| compound | symmetry | case | method | remark | V/N [Å^3/atom] | observed |
|---|---|---|---|---|---|---|
| CsTaCl3 | #194 | - | r2SCAN meta-GGA | - | 27.7 | - |
| MnFe2Ni8 | #12 | - | PET-OMat-S (machine-learned potential) | - | 11.1 | - |
| 1T-manganese ditelluride | - | - | vdW-DF-cx | - | 25.4 | MnTe2 (Pa-3): volume 27.89 Å³/atom (diffraction) |
| ordered Mg0.25Hg0.75S | #160 | -1% uniaxial strain parallel to [1-100] | HSE06 hybrid DFT | - | 25.1 | - |
| Mn2Hf2CSi2 | #139 | spin-unpolarized | DFT (PBEsol) | - | 13.3 | - |
| MgBeZn4S6 | #8 | +2% uniaxial strain parallel to [100] | r2SCAN meta-GGA | - | 19.3 | - |
| MoSiC2 | #160 | - | SevenNet-0 (machine-learned potential) | - | 11.5 | - |
| LaNiRhSn2 | P4/nmm | - | r2SCAN meta-GGA | - | 20.9 | - |
| L12 FePt3 | #221 | - | DFT-LDA | not the ground state | 14.0 | volume 14.42 Å³/atom (diffraction) |
| Ni2PtAl3 | #156 | - | DFT (PBEsol) | - | 13.4 | - |
| tetra-auricupride (AuCu) | - | ε_biax = -3% in the (100) plane | optB88-vdW | - | 15.1 | unstrained AuCu (P4/mmm): volume 14.39 Å³/atom (diffraction) |
| NiPtO3 | #148 | - | r2SCAN meta-GGA | - | 10.5 | - |
| FeCo5Li2 | #139 | - | MACE-MPA-0 (machine-learned potential) | - | 11.6 | - |
| Mg6MnAs2 | P-62m | - | DFT (PBEsol) | - | 19.7 | - |
| W3Pd2 | I4/mmm | - | DFT (PBEsol) | - | 15.1 | - |
| MnTiCl6 | R-3 | - | DFT-LDA | - | 20.0 | - |